First-principles data

Measurements on Sr5In3 (I4/mcm) find a volume of 39.25 Å³/atom (diffraction). With PBE, we obtain for Sr5In3 (I4/mcm) a volume of 40.0 A^3/atom.
With r²SCAN, we obtain for RbNa2P (Fm-3m, #225) a magnetic moment per atom of 0.00 μ_B/atom.
Calculations on Mg4(CN2)N2 (R-3m, #166) with r²SCAN yield a volume of 11.3 A^3/atom.
Calculations on Co2WCl7 (P2/c, #13) (element: W) with PBEsol+U+V yield an average linear-response Hubbard U of 2.96 eV, an average metal–ligand intersite Hubbard V from linear response of 0.09 eV and a PBEsol+U+V d-orbital weight at the VBM of 65 %.